{"compound": "LT-PtTiGe", "system": "+0.75% uniaxial strain along [110]", "method": "B1WC", "computed smallest direct gap [eV]": 2.677}
{"compound": "r-BN", "space_group": "R3m, no. 160", "system": "at 1 GPa", "method": "HSE", "computed smallest direct gap [eV]": 6.131, "measured": "BN (hexagonal layered, P63/mmc): smallest direct gap 6.36 eV (film, 300 K, photocurrent excitation spectroscopy)"}
{"compound": "rhombohedral In₇P₂As₃Sb₂", "space_group": "R3m, no. 160", "system": "-0.75% uniaxial strain along [1-100]", "method": "PBE0+SOC", "computed smallest direct gap [eV]": 0.328}
{"compound": "In2O3", "space_group": "C2/m", "method": "DD-RSH-CAM+SOC", "computed smallest direct gap [eV]": 3.655, "measured": "In2O3 (cubic, Ia-3): band gap 2.8 eV"}
{"compound": "Sr2AsI", "space_group": "R-3m", "system": "+1.5% uniaxial strain along [1-100]", "method": "evGW0@r²SCAN", "computed smallest direct gap [eV]": 2.799}
{"compound": "monoclinic AlPO₄", "space_group": "P2₁, no. 4", "system": "+1.2% biaxial strain in the (001) plane", "method": "HISS", "computed smallest direct gap [eV]": 8.281}
{"compound": "rhombohedral Ga₅InAs₆", "space_group": "R3, no. 146", "method": "MN12-SX", "computed smallest direct gap [eV]": 0.956}
{"compound": "monoclinic Pt₄HfS₁₀", "space_group": "C2/m, no. 12", "system": "on the lattice of HfSn4S10", "method": "evGW0@PBEsol", "computed smallest direct gap [eV]": 2.047}
{"compound": "RhAsSe", "space_group": "P213", "method": "HISS", "computed smallest direct gap [eV]": 2.341}
{"compound": "monoclinic CaC₂-II", "method": "vdW-DF3-opt1", "computed smallest direct gap [eV]": 2.574}
{"compound": "tetragonal RuRb₂O₂Cl₄", "space_group": "I4/mmm, no. 139", "system": "on the lattice of Cs2RuO2Cl4", "method": "HSE", "computed smallest direct gap [eV]": 3.092}
{"compound": "tetragonal zircon BiVO4", "space_group": "I41/amd", "method": "vdW-DF3-opt2", "computed smallest direct gap [eV]": 2.627}
{"compound": "Cu2InAlSSe3", "space_group": "P1", "method": "HSE", "computed smallest direct gap [eV]": 1.630}
{"compound": "Y2O2Se", "space_group": "P-3m1", "system": "-2% uniaxial strain along [11-20]", "method": "ωB97X", "computed smallest direct gap [eV]": 7.786}
{"compound": "trigonal LaLiTe₂", "space_group": "P3m1, no. 156", "method": "DD-r²SCANH", "computed smallest direct gap [eV]": 3.049}
{"compound": "tetragonal AlP", "space_group": "P4₂/mnm, no. 136", "system": "+0.5% biaxial strain in the (100) plane", "method": "LDA", "computed smallest direct gap [eV]": 1.645, "measured": "unstrained AlP (zincblende, F-43m): smallest direct gap 3.62 eV (300 K, excitonic gap, photoluminescence)"}
{"compound": "monoclinic ordered In₁.₅Al₀.₅NAs", "space_group": "C2, no. 5", "method": "HSEsol+SOC", "computed smallest direct gap [eV]": 0.760}
{"compound": "tetragonal ordered Cs₀.₅Na₀.₅MgAs", "space_group": "P4mm, no. 99", "method": "AM05", "computed smallest direct gap [eV]": 0.867}
{"compound": "LiNbO3-type ZnTiO3", "space_group": "R3c", "method": "HSE", "computed smallest direct gap [eV]": 4.641, "measured": "ZnTiO3 (R-3): band gap 3.1 eV"}
{"compound": "GaBiO4", "space_group": "Cmmm", "method": "HSE", "computed smallest direct gap [eV]": 1.086, "hole mass (harmonic mean over directions) [m_e]": 1.367, "shear modulus (Hill average) [GPa]": 87.67, "Young's modulus (Hill average) [GPa]": 227.6, "Poisson's ratio (Hill average)": 0.298, "longitudinal speed of sound in a polycrystal [km/s]": 6.109}
{"compound": "MgZn4O5", "space_group": "I4/mmm", "method": "GGA-PBEsol", "computed smallest direct gap [eV]": 2.466, "measured": "Zn0.8Mg0.2O (alloy, Fm-3m): smallest direct gap 4.73 eV (film, abstract says band gap)"}
{"compound": "monoclinic SnThRbCsS₄", "space_group": "P2/m, no. 10", "method": "B1WC", "computed smallest direct gap [eV]": 2.457}
{"compound": "trigonal PtSnS₃Te", "space_group": "P3m1, no. 156", "method": "HSE06+D3(BJ)", "computed smallest direct gap [eV]": 1.484, "shear modulus (Hill average) [GPa]": 28.82, "Young's modulus (Hill average) [GPa]": 72.45, "elastic constant C11 [GPa]": 154.4, "elastic constant C12 [GPa]": 53.08, "elastic constant C13 [GPa]": 32.31}
{"compound": "Ga2BN2P", "space_group": "Imm2", "method": "HSE12s", "computed smallest direct gap [eV]": 2.456}